{"compound": "Mn3FeSi", "space_group": "P213, #198", "method": "r2SCAN", "enthalpy of formation [eV atom⁻¹]": -0.2}
{"compound": "La2GeAs", "space_group": "Cmcm, #63", "method": "r2SCAN", "modulus of elasticity in shear [GPa]": 38, "Young's modulus (Y) [GPa]": 95}
{"compound": "CsBa2InPa2O9", "space_group": "P3m1, #156", "method": "r2SCAN", "enthalpy of formation [eV atom⁻¹]": -3.2}
{"compound": "NaSrBi", "space_group": "P-62m, #189", "method": "HSEsol", "enthalpy of formation [eV atom⁻¹]": -0.9}
{"compound": "MoOsSi3", "space_group": "I4mm, #107", "method": "the learned potential PET-MAD, at its own relaxed structure and not DFT's", "volume V from ML-potential-only geometry optimization [Å³/atom]": 13.13, "formation energy (MLIP relaxation, no DFT) [eV atom⁻¹]": -0.317, "ML-potential energy above competing phases at the potential's own optimised structure [meV/atom]": 139}
{"compound": "ZnV2O6", "space_group": "C2, #5", "method": "HSE06", "calculated band-gap energy [eV]": 4.7, "experimental value": "ZnV2O6 (C2/m): band gap = 2.09 eV (powder, diffuse reflectance)"}
{"compound": "KGe2N3", "space_group": "Pbcn, #60", "method": "r2SCAN", "magnetic moment [μB per atom]": 0.0}
{"compound": "La2CoGe3", "space_group": "P6/mmm, #191", "method": "PBE", "magnetic moment [μB per atom]": 0.0}
{"compound": "MgBe5SiC4", "space_group": "R3m", "method": "HSE06", "calculated smallest direct band-gap energy Eg,dir [eV]": 1.99}
{"compound": "RbNaCdO2", "space_group": "I-4m2, #119", "method": "r2SCAN", "calculated band-gap energy [eV]": 1.4}
{"compound": "Fe3Co3Si2", "space_group": "Pn-3m, #224", "method": "r2SCAN", "maximum magnetic moment on an individual atom [μB]": 2.94, "volume magnetization μ0M [T]": 1.48, "magnitude of the spin polarization at the Fermi level [%]": 97, "lowest energy among non-FM spin configurations, referenced to FM [meV per magnetic atom]": 148, "experimental value": "Fe1.5Co1.5Si (alloy, Fm-3m): saturation moment per atom = 1.405 μB (1.8 K, SQUID magnetometry)"}
{"compound": "Bi2OCl2F2", "space_group": "P-1, #2", "system": "gap: HSE06, wavelength: 589, thickness: 500", "method": "r2SCAN+rVV10 with independent particles and HSE06's gap, at 589 nm", "sub-direct-gap refractive index n(589 nm)": 2.14, "refractive-index anisotropy Δn at 589 nm (when below the direct energy gap)": 0.162}